DFT results

1. LaLi2KSb2 (space group P-3m1): r2SCAN+rVV10 magnetic moment 0.00 μB per atom
2. Zn2Rb2O3 (space group Pbam), gap: HSE06, wavelength: 589, thickness: 500: r2SCAN with independent particles and HSE06's gap, at 589 nm refractive index at 589 nm (for photon energies below the direct gap) 1.85, birefringence at 589 nm (if below the direct band gap) 0.186
3. KCu4As2 (space group R-3m): r2SCAN+rVV10 volume per atom 17.5 Å³ per atom
4. GaNaCs2F6 (space group R-3m): r2SCAN+rVV10 ε(0) 6.0
5. Cs3BP2 (space group C2/c): DFT-HSE06 theoretical energy band gap 2.50 eV
6. Tl2PdTeS (space group Pmc21): r2SCAN+rVV10 formation energy per atom -0.38 eV atom⁻¹
7. AlLiSe2 (space group Pna21): DFT-r2SCAN magnetic moment 0.00 μB per atom
8. Cd2CaP2 (space group P-3m1): DFT-HSE06 theoretical energy band gap 1.65 eV [measured: band gap = 1.58 eV (powder, photoluminescence)]
9. Li2GeTeO6 (space group R3): DFT-r2SCAN ε(0) 10.0
10. MgSc2O4 (space group R3m): DFT-r2SCAN theoretical energy band gap 4.62 eV
11. AlAuS2 (space group R-3m): r2SCAN+rVV10 energy relative to the most stable decomposition products -40 meV/atom
12. BaLi2GeS4 (space group I-42m): r2SCAN+rVV10 magnetic moment 0.00 μB per atom
13. BiLiCs2Cl6 (space group Fm-3m): r2SCAN+rVV10 theoretical energy band gap 4.03 eV
14. Cd2P2Se6 (space group R-3): r2SCAN+rVV10 electron effective mass for density of states calculations 0.28 mₑ, electron effective mass in the lightest direction 0.16 mₑ, m*e along the heaviest axis 0.90 mₑ, CB to CB+1 separation ΔE at the CBM k-point 0.90 eV, hole density-of-states effective mass 3.85 mₑ, mh* along the lightest direction 0.62 mₑ
15. SnGeSe3 (space group Cmc21): r2SCAN+rVV10 magnetic moment 0.00 μB per atom
16. CoSi (space group P-62m): DFT-r2SCAN magnetic moment 0.00 μB per atom
17. CaMg2P2 (space group P-3m1): DFT-HSE06 theoretical energy band gap 2.08 eV
18. Na3SbS3 (space group P213): DFT-r2SCAN electron effective mass for density of states calculations 4.91 mₑ, electron effective mass in the lightest direction 1.18 mₑ, m*e along the heaviest axis 1.18 mₑ, CB to CB+1 separation ΔE at the CBM k-point 0.00 eV, hole density-of-states effective mass 17.01 mₑ, mh* along the lightest direction 6.45 mₑ
19. Ca2YNbO6 (space group R3): DFT-PBEsol magnetic moment 0.00 μB per atom
20. LiAlC2N4 (space group C2/m): DFT-r2SCAN ion-clamped dielectric constant 3.44, minimum optical phonon frequency at q = 0 192 cm^-1, maximum zone-center phonon frequency with LO-TO splitting 2310 cm^-1
21. CoNbP (space group Pnma): DFT-PBEsol theoretical energy band gap 0.00 eV
22. Tc2ReTa3 (space group P-3m1): DFT-r2SCAN theoretical energy band gap 0.00 eV
23. RhOsAs2 (space group P21/m): isotropic Eliashberg theory in r2SCAN isotropic Eliashberg Tc 2.4 K
24. Ca2Ti3N5 (space group R-3m): DFT-r2SCAN magnetic moment 0.00 μB per atom
25. TlNaTe2 (space group P-6m2): r2SCAN+rVV10 magnetic moment 0.00 μB per atom
26. SrCaAg2P2 (space group P-3m1): r2SCAN+rVV10 electron effective mass for density of states calculations 2.617 mₑ, electron effective mass in the lightest direction 0.45 mₑ, m*e along the heaviest axis 2.213 mₑ, CB to CB+1 separation ΔE at the CBM k-point 0.33 eV, hole density-of-states effective mass 0.366 mₑ, mh* along the lightest direction 0.13 mₑ
27. Ir2PtMgO6 (space group Cmmm): DFT-r2SCAN magnetic moment 0.16 μB per atom
28. WTe2 (space group P-6m2): r2SCAN, averaged at 300 K mean hole effective mass mh* 0.68 mₑ
29. Al2MgB4 (space group Immm): DFT-PBEsol formation energy per atom -0.10 eV atom⁻¹
30. AgNaBr2 (space group P4/mmm): DFT-r2SCAN mass density 4.82 g/cm^3, energy relative to the most stable decomposition products 4 meV/atom
31. CaV2O6 (space group C2/m): DD-r2SCANH theoretical energy band gap 5.54 eV
32. TiPN3 (space group Cmc21): DFT-r2SCAN formation energy per atom -0.92 eV atom⁻¹